DFT results

PBE gives CuPt-ordered Ga2PAs [R3m] (+2.25% biaxial strain in the (0001) plane, other dimensions held) a mean distance to the nearest neighbour of 2.440 Å, a shortest distance from P to its first shell of neighbours of 2.400 Å and a longest distance from P to its first shell of neighbours of 2.465 Å. MS2 predicts that Al2Ni [P-3m1, no. 164] (+1% biaxial strain in the (0001) plane) (remark: doubtful) has a mean Fermi velocity of 5.854 10⁵ m/s. PBE predicts that RhAl4 [R-3m] (remark: doubtful) has a lattice constant c of 32.00 Å. r²SCAN predicts that MnCaO3 [P6_3/mmc, no. 194] (remark: not the ground state) has a volume of 11.1 Å³/atom. SevenNet-0 (machine-learned potential) gives Sn2CdHgBa4 [R-3m, no. 166] (remark: without LO-TO splitting) a highest zone-center phonon frequency of 62 cm-1. In the lab, Fe3Pt (ordered fcc, Pm-3m) shows an ordered moment of 2.7 μB (for Fe). WC gives Fe3Pt [R-3m, no. 166] a density of states within about 0.2 eV of the Fermi level of 0.936 states/eV per atom, a mean Fermi velocity of 3.021 10⁵ m/s, a spin polarisation near the Fermi level of -45.14 % and a largest spin moment on one atom of 2.738 μB. PBEsol predicts that WTiO4 [Cmmm, no. 65] (+2.4% biaxial strain in the (001) plane) has a theoretical band gap of 0.00 eV. PBEsol predicts that Hf4CN2 [Cmme, no. 67] has a volume of 13.3 Å³/atom. SevenNet-l3i5 (machine-learned potential) predicts that ordered Sn0.25Ge0.75Se [Pm, no. 6] has a volume of 25.3 Å³/atom. PBE+D3(BJ) gives SnCdO2 [P4/nmm, no. 129] (at 1.5 GPa) a hole mass (harmonic mean over directions) of 0.772 m_e. HSE06 gives SnZrS2Se2 [Pm, no. 6] a theoretical band gap of 0.00 eV. rev-vdW-DF2 gives VMoTe4 [P-6m2, no. 187] (-0.75% biaxial strain in the (0001) plane) a volume of 25.0 Å³/atom. PBE+D3(BJ) predicts that SnHfS4 [P-3m1, no. 164] (+2.4% biaxial strain in the (0001) plane, other dimensions held) has a lowest optical phonon at the zone centre (negative if imaginary) of 23.80 cm⁻¹ and a mean electronic relative permittivity of 7.945. PBE predicts that MnY2Se4 [Fd-3m, no. 227] (on the lattice of Y2ZnSe4) has a lowest optical phonon at the zone centre (negative if imaginary) of 44.20 cm⁻¹. As measured, unstrained C (Fd-3m) has a volume of 5.67 Å³/atom (323 K, diffraction). PBE+D3(BJ) gives C [Fd-3m, no. 227] (-1% biaxial strain in the (001) plane) a volume of 5.5 Å³/atom. SCAN gives IrMgBa2O6 [Fm-3m, no. 225] (at 20 GPa) (remark: not the ground state) a density of states within about 0.2 eV of the Fermi level of 0.757 states/eV per atom and a largest spin moment on one atom of 0.000 μB.